Cu2NiSn (Fm-3m): theory against experiment

Lattice constant a: calculated: OFR2 5.971 Å; DFT (LDA) 5.906 Å; r2SCAN+rVV10 5.973 Å; DFT-r2SCAN 5.998 Å; optB86b-vdW 6.028 Å; DFT-PBEsol 5.976 Å; rev-vdW-DF2 6.04 Å; DFT-HSE06 6.035 Å; DFT-PBE 6.079 Å; PBE0 6.03 Å; HSE06+D3 5.915 Å; revPBE+D3 5.943 Å; vdW-DF-cx 5.995 Å; MS2 5.991 Å | measured: 5.958 Å (Cu2MnAl type); 5.984 Å (D0_3); 5.964 Å (diffraction); 5.92 Å (Cu2AlMn type (L21))
Volume: calculated: optB86b-vdW 13.69 Å³/atom; PET-OMat (a learned potential that was trained on PBE), at its own relaxed structure and not DFT's 13.9 Å³/atom; DFT (LDA) 12.88 Å³/atom; DFT-HSE06 13.74 Å³/atom; DFT-PBE 14.05 Å³/atom; DFT-r2SCAN 13.53 Å³/atom; r2SCAN+D4 13.33 Å³/atom; BLYP 15 Å³/atom; SevenNet-l3i5 (machine-learned potential) 13.91 Å³/atom; OFR2 13.31 Å³/atom; DFT-PBEsol 13.35 Å³/atom; rVV10 14.28 Å³/atom; PBE0 13.7 Å³/atom; optB88-vdW 14.02 Å³/atom | measured: 13.26 Å³/atom (diffraction)